{"formula": "TaIrBe", "sg": "Pnma", "xc": "DFT-PBEsol", "average volume per atom [Å^3/atom]": 13}
{"formula": "CaSnF6", "sg": "Fm-3m", "xc": "DFT-HSE06", "average volume per atom [Å^3/atom]": 19}
{"formula": "RbB(OH)4", "sg": "I-4", "xc": "r²SCAN+rVV10", "average volume per atom [Å^3/atom]": 10}
{"formula": "lead(II) selenite", "sg": "P21/m", "xc": "r²SCAN+rVV10", "average volume per atom [Å^3/atom]": 16, "observed": "volume 16.00 Å³/atom (diffraction)"}
{"formula": "K2WTcO6", "sg": "Fm-3m", "xc": "DFT-r2SCAN", "average volume per atom [Å^3/atom]": 12}
{"formula": "RbAgSe", "sg": "P63/mmc", "xc": "DFT-PBE", "average volume per atom [Å^3/atom]": 31}
{"formula": "CaMg3CdTe5", "sg": "P1", "xc": "HSEsol", "average volume per atom [Å^3/atom]": 35}
{"formula": "Rb3AgO2", "sg": "Ibam", "xc": "r²SCAN+rVV10", "average volume per atom [Å^3/atom]": 23, "observed": "Rb3AgO2 (P212121): volume 24.55 Å³/atom (diffraction)"}
{"formula": "Fe6N", "sg": "C2/m", "xc": "DFT-r2SCAN", "average volume per atom [Å^3/atom]": 11}
{"formula": "chlorothiodithiazyl chloride", "sg": "P21", "xc": "r²SCAN+D4", "average volume per atom [Å^3/atom]": 23}
{"formula": "B3 magnesium monoxide", "xc": "r²SCAN+U", "average volume per atom [Å^3/atom]": 12, "observed": "MgO (Fm-3m): volume 9.34 Å³/atom (diffraction)"}
{"formula": "CaMgNi3Si", "sg": "R3m", "xc": "DFT-PBE", "average volume per atom [Å^3/atom]": 15}
{"formula": "LiReO3", "sg": "Pnma", "xc": "DFT-r2SCAN", "average volume per atom [Å^3/atom]": 10}
{"formula": "Li4SrAs2", "sg": "R-3m", "xc": "r²SCAN+rVV10", "average volume per atom [Å^3/atom]": 19}
{"formula": "Ba4Fe4O9F2", "sg": "P2", "xc": "DFT-r2SCAN", "average volume per atom [Å^3/atom]": 14}
{"formula": "Cs2GaH3", "sg": "P-3m1", "xc": "HSEsol", "average volume per atom [Å^3/atom]": 26}
{"formula": "Pt3Te2Se4", "sg": "C2/m", "xc": "optB86b-vdW", "average volume per atom [Å^3/atom]": 22}
{"formula": "Na5IO6", "sg": "C2/m", "xc": "DFT-PBE", "average volume per atom [Å^3/atom]": 13}
{"formula": "DyIrSb", "sg": "Pnma", "xc": "DFT-PBE", "average volume per atom [Å^3/atom]": 21}
{"formula": "LiAlS2", "sg": "Ibam", "xc": "DFT-PBE", "average volume per atom [Å^3/atom]": 23}
{"formula": "YMn2B2", "sg": "I4/mmm", "case": "no spin", "xc": "DFT-r2SCAN", "average volume per atom [Å^3/atom]": 12}
{"formula": "Na2CaSbH", "sg": "P4/mmm", "xc": "r²SCAN+rVV10", "average volume per atom [Å^3/atom]": 21}
{"formula": "YHg3Br6", "sg": "C2/m", "xc": "r²SCAN+rVV10", "average volume per atom [Å^3/atom]": 32}
{"formula": "LuCu2O4", "sg": "I41/a", "xc": "DFT-r2SCAN", "average volume per atom [Å^3/atom]": 11}